First-principles data

[PBE] Ca2CrMoO8 [I-4m2] (remark: doubtful): energy of formation = -2.49 eV per atom
[PW91] Y3Sc4N7 [C2/m] (remark: doubtful: it includes the strain energy of another functional's geometry): energy of formation = -1.83 eV per atom
[MACE-MPA-0 (machine-learned potential)] Ni6AlSn2 [P-62m]: energy of formation = -0.19 eV per atom
[SevenNet-0 (machine-learned potential)] AlCu [Pm-3m], started as P4/mmm: energy of formation = -0.19 eV per atom [measured: AlCu (C2/m): formation enthalpy = -9.5 kcal/mol (298 K)]
[SevenNet-l3i5 (machine-learned potential)] ZnGa2O4 spinel: energy of formation = -1.78 eV per atom
[r2SCAN] HfTaMoC3 [C2/m] (remark: doubtful: it includes the strain energy of another functional's geometry): energy of formation = -0.63 eV per atom
[vdW-DF-cx] Pb2SbTaO6 [Pmm2]: energy of formation = -1.81 eV per atom
[PBE] Sc4In2AlN7 [R3m]: energy of formation = -1.11 eV per atom
[rev-vdW-DF2] Zr5Se6Te4 [P3m1]: energy of formation = -1.17 eV per atom
[r2SCAN] TaIrCo2 [P4/mmm] (remark: doubtful: it includes the strain energy of another functional's geometry): energy of formation = -0.30 eV per atom
[r2SCAN] L12 LaSn3 [Pm-3m]: energy of formation = -0.57 eV per atom [measured: formation enthalpy = -243 kJ/mol (give or take 0.021, by direct calorimetry)]
[vdW-DF2] ScAlO3 [R3m]: energy of formation = -3.68 eV per atom